First-principles data

Within HSE06+D3, Cu2MnIn [Fm-3m] is found to have a spin moment of Mn of 4.24 μB. thulium cadmium sulfide (Tm2CdS4) [Fd-3m, no. 227] was studied in MS2, where its lattice constant a equals 11.085 Å. Experimentally, it has a = 11.1 Å (spinel). Ag2PdO2 [Immm] was studied in RPBE, where its energy of formation equals -0.1 eV per atom. niobium bromide (NbBr5) [P-1, no. 2] was studied in BLYP (remark: it relaxed far from the starting structure), where its energy of formation equals -1.0 eV per atom. In experiments on NbBr5 (phase not stated), the formation enthalpy is -556.4 kJ/mol (298 K). Within r2SCANh, chalcopyrite CuGaTe2 (geometry: r2SCAN-rVV10) is found to have a computed least direct gap of 1.36 eV. Experiment gives it a band gap of 1.24 eV (at about 300 K). Within revPBE+D3, Mg3Cd [P63/mmc] is found to have a volume of 20 Å³ per atom. Within revPBE+D3, β-Ti3Au is found to have an energy of formation of -0.4 eV per atom. α-NbO2 was studied in r2SCANh, where its elastic constant C33 equals 408 GPa, its elastic constant C44 equals 95.0 GPa and its elastic constant C66 equals 58.9 GPa. Measurements on NbO2 (I41/a) find a C33 of 388 GPa (low-temperature phase (distorted rutile), single crystal, low temperature), a C44 of 94 GPa (low-temperature phase (distorted rutile), at low temperature) and a C66 of 57 GPa (295 K, ultrasonic velocities). Within PBE+D3, gaspéite (NiCO3) (remark: D3 may have made this false) is found to have a lattice constant a of 4.616 Å and a lattice constant c of 14.689 Å. Experiment gives it a = 4.602, c = 14.729 Å (calcite structure, powder, 300 K, energy-dispersive XRD). alpha-Hf was studied in r2SCAN, at 300 K with vibrations, where its volume equals 22 Å³ per atom. Measurements on Hf (P63/mmc) find a volume of 22.38 Å³/atom (diffraction). Within PBE+D3, half-Heusler LuPtBi is found to have a longitudinal speed of sound of 3.47 km/s, a transverse speed of sound of 1.82 km/s and a Debye temperature of 211 K. When it is measured, the Debye temperature is 190 K (cubic half-Heusler, calorimetric, specific heat). Within r2SCANh, lanthanum ruthenium phosphide (LaRu4P12) [Im-3, no. 204] is found to have an elastic constant C33 of 326 GPa, an elastic constant C44 of 120 GPa and an elastic constant C66 of 120 GPa.